crystal & symmetry & case & theory & remark & result & expt. \\
\hline
GeS$_2$O$_8$ & C2/m & chlorine dopant on an oxygen site ($\mathrm{Cl_{O}}$) (site 3 of 3), 1 in 24 & rVV10 & - & net magnetic moment of the simulation cell (spin only) 1 μ_B; largest atomic spin magnetic moment 0.222 μ_B & - \\
HfZr2TiSi8 & Amm2 & neutral Hf-on-Zr antisite, 36-atom cell, from the pure elements & rMS-RPBEl & doubtful: it includes the strain energy of another functional's geometry & E$_{form}$ 0.31 eV & - \\
GeCu$_2$O$_4$ & Fddd & - & BEEF-vdW & not the ground state & electronic DOS in a window of about ±0.4 eV centered on the Fermi energy 0.224 states/eV per atom; degree of spin polarisation around E$_F$ -1.59 %; largest atomic spin magnetic moment 0.572 μ_B & GeCu2O4 (I41/amd): ordered moment 0.89 μB (for Cu, 2 K, neutron powder diffraction) \\
In$_2$PAs & Pmn2$_1$ & - & r²SCAN & - & computed VBM–CBM gap 0.41 eV & - \\
MgLa$_3$Al(001) & Cmcm & 10.9 Å film & r²SCAN+D3(BJ)+SOC & - & work function Φ 3.23 eV & - \\
Ga3AlBAs5 & Imm2 & (100) surface, 7.7 Å film & PBEsol+D3(BJ) & - & computed direct band gap 0.830 eV & - \\
Ti$_5$ZnGa$_2$(100) & I4/mmm & 7.9 Å film & HSE & doubtful: it includes the strain energy of another functional's geometry & surface energy per unit area 1.80 J m⁻² & - \\
Mg2SeTe & I-42d & - & r²SCAN+D4 & - & computed direct band gap 3.058 eV & - \\
fluorite-type PtAl2 & Fm-3m & Mg substituting for Pt, 1 in 8 & HSE & doubtful: it includes the strain energy of another functional's geometry & energy of substitution 4.15 eV & - \\
BaPtZn & P$\bar{6}$m2 & - & HSE & doubtful: it includes the strain energy of another functional's geometry & formation energy -0.71 eV atom⁻¹ & - \\
SbSI & C2/m & neutral helium at an interstitial site ($\mathrm{He_{i}}$), 36-atom cell & rVV10 & - & computed largest gap near E$_F$ 1.154 eV; computed highest occupied to lowest unoccupied eigenvalue gap 1.154 eV & undoped SbSI (paraelectric, Pnma): optical gap 1.95 eV (300 K, optical absorption edge) \\
PdNi$_2$S$_4$ & I4$_1$/amd & neutral sulfur-site vacancy ($\mathrm{V_{S}}$), 28-atom cell, from the pure elements & HSE & doubtful: it includes the strain energy of another functional's geometry & E$_{form}$ 0.74 eV & - \\
Ga$_2$Ti$_2$O$_7$ & P2$_1$/c & - & LDA & - & computed largest gap near E$_F$ 3.140 eV; computed highest occupied to lowest unoccupied eigenvalue gap 3.140 eV & - \\
FeCuPd$_8$Pt & Cm & - & EAM (force field) & - & aggregate shear-wave velocity V$_S$ 2.117 km s⁻¹; Debye characteristic temperature from elastic data 293.1 K & - \\
Hf$_2$NiSi$_2$(010) & C2/m & 5.8 Å film & r²SCAN & - & nearest-neighbor distance averaged over all atoms 2.443 Å; slab thickness between the outermost nuclei 4.229 Å; minimum distance between any two atoms 2.166 Å & - \\
Sc$_3$Zn$_4$Si$_2$ & P31m & - & r²SCAN & - & lattice constant a 6.465 Å; cell parameter along the c axis 4.080 Å & - \\